1. rhombohedral Zn4Mg3S2Se5 (space group R3m), neutral Mg monovacancy (V_Mg) (next to 1 S and 3 Se), 42-atom cell: HSE12s calculated largest energy gap near the Fermi level 2.232 eV, M_tot per cell 1.998 μ_B, maximum site-projected spin moment 0.448 μ_B
2. zinc aluminate spinel, Fe substitutional on Al (Fe_Al), 1 in 16: RS-DDH calculated largest energy gap near the Fermi level 5.466 eV, calculated gap between the highest occupied and lowest unoccupied levels 5.466 eV, M_tot per cell 5 μ_B, maximum site-projected spin moment 4.196 μ_B
3. orthorhombic Fr2AsP2 (space group Fmmm): r2SCAN calculated largest energy gap near the Fermi level 0.893 eV, calculated gap between the highest occupied and lowest unoccupied levels 0.893 eV
4. orthorhombic LaPS (space group Pnma), Sb substitutional on P (Sb_P), 1 in 8: r²SCAN+D3(BJ)-ATM calculated largest energy gap near the Fermi level 0.477 eV, calculated gap between the highest occupied and lowest unoccupied levels 0.477 eV
5. monoclinic ZrTl4Te4 (space group C2/m), I substitutional on Te (I_Te) (next to 4 Tl and 2 Zr), 1 in 12: HSE06 calculated largest energy gap near the Fermi level 0.939 eV, calculated gap between the highest occupied and lowest unoccupied levels 0.000 eV
6. tetragonal AlKSiO4 (space group I-4), Pb substitutional on Al (Pb_Al), 1 in 4: HSEsol calculated largest energy gap near the Fermi level 3.249 eV, calculated gap between the highest occupied and lowest unoccupied levels 1.402 eV, M_tot per cell 1 μ_B, maximum site-projected spin moment 0.233 μ_B
7. tetragonal tribarium silicate (Ba3SiO5) (space group I4/mcm), Mo substitutional on Si (Mo_Si), 1 in 4: GW (G0W0 from r²SCAN) (remark: doubtful) calculated largest energy gap near the Fermi level 1.837 eV
8. tetragonal dipotassium tetrafluorozincate (K2ZnF4) (space group I4/mmm), neutral F monovacancy (V_F) (2-fold site), 35-atom cell: r2SCAN calculated largest energy gap near the Fermi level 3.240 eV, calculated gap between the highest occupied and lowest unoccupied levels 0.876 eV
9. enargite-type copper selenophosphate, Nb substitutional on Cu (Nb_Cu) (site 1 of 2), 1 in 12: HSE06 calculated largest energy gap near the Fermi level 0.689 eV, calculated gap between the highest occupied and lowest unoccupied levels 0.689 eV; vs measured: undoped Cu3PSe4 (Pmn21): band gap 1.35 eV (optical band gap)
10. CuGa4AlTe8 (space group P-42m), In substituting for Ga, 1 in 8: r2SCAN calculated largest energy gap near the Fermi level 0.542 eV, calculated gap between the highest occupied and lowest unoccupied levels 0.542 eV
11. monoclinic ordered Ga0.625Al0.375P (space group Cm): HSE06 calculated largest energy gap near the Fermi level 2.261 eV, calculated gap between the highest occupied and lowest unoccupied levels 2.261 eV
12. perovskite potassium metatantalate: LAK calculated largest energy gap near the Fermi level 2.846 eV, calculated gap between the highest occupied and lowest unoccupied levels 2.846 eV; vs measured: band gap 3.5 eV (n-type)
13. cubic IrKCs2F6 (space group Fm-3m): HSE06 calculated largest energy gap near the Fermi level 4.716 eV, calculated gap between the highest occupied and lowest unoccupied levels 4.716 eV
14. tetragonal ordered SrS0.2Se0.8 (space group I4/mmm), neutral Sr monovacancy (V_Sr) (next to 4 S and 2 Se), 30-atom cell: DSH (remark: doubtful: the moment doesn't fit the electron count, so bands are partly filled on this k-mesh) calculated largest energy gap near the Fermi level 2.133 eV, calculated gap between the highest occupied and lowest unoccupied levels 0.000 eV, M_tot per cell 1.75 μ_B, maximum site-projected spin moment 0.826 μ_B
15. tetragonal AlGaZnS4 (space group I-4): HISS calculated largest energy gap near the Fermi level 4.696 eV, calculated gap between the highest occupied and lowest unoccupied levels 4.696 eV
16. tetragonal AlGa2Ag3Se6 (space group I-4), Ge substitutional on Ga (Ge_Ga) (site 2 of 3), 1 in 4: PBEsol calculated largest energy gap near the Fermi level 0.382 eV, calculated gap between the highest occupied and lowest unoccupied levels 0.000 eV
17. orthorhombic lanthanum orthotantalate, Te substitutional on Ta (Te_Ta), 25% Te: r²SCANh (remark: doubtful: the cell isn't fully relaxed) calculated largest energy gap near the Fermi level 1.757 eV, calculated gap between the highest occupied and lowest unoccupied levels 1.129 eV, M_tot per cell 1 μ_B, maximum site-projected spin moment 0.187 μ_B
18. orthorhombic Ga6InAs7 (space group Imm2), Be substitutional on Ga (Be_Ga) (site 2 of 3), 1 in 12: r2SCAN calculated largest energy gap near the Fermi level 0.892 eV, calculated gap between the highest occupied and lowest unoccupied levels 0.000 eV
19. monoclinic SnCaK2O4 (space group P2/m), F substitutional on O (F_O) (next to 1 Ca and 2 Sn), 1 in 16: HSE06 calculated largest energy gap near the Fermi level 3.206 eV, calculated gap between the highest occupied and lowest unoccupied levels 0.000 eV
20. KHO (space group P21/c), neutral Cu interstitial, 24-atom cell: DSH calculated largest energy gap near the Fermi level 3.040 eV, calculated gap between the highest occupied and lowest unoccupied levels 2.928 eV, M_tot per cell 1 μ_B, maximum site-projected spin moment 0.080 μ_B
21. tetragonal Al3Ga2InP6 (space group P-4m2): EV93 calculated largest energy gap near the Fermi level 2.021 eV, calculated gap between the highest occupied and lowest unoccupied levels 2.021 eV
22. triclinic In2ZnS2Se2 (space group P1), As substitutional on Se (As_Se) (site 2 of 2), 1 in 10: HSE06 calculated largest energy gap near the Fermi level 1.517 eV, calculated gap between the highest occupied and lowest unoccupied levels 1.517 eV, M_tot per cell 1 μ_B, maximum site-projected spin moment 0.457 μ_B
23. Hg2InAlCl4 (space group Cm), neutral Cl vacancy (site 3 of 3), 32-atom cell: HSE06 calculated largest energy gap near the Fermi level 1.000 eV, calculated gap between the highest occupied and lowest unoccupied levels 0.000 eV
24. hexagonal Ca3BPO3 (space group P6_3/mmc), Se substitutional on P (Se_P), 1 in 6: HSE06 calculated largest energy gap near the Fermi level 2.909 eV, calculated gap between the highest occupied and lowest unoccupied levels 0.000 eV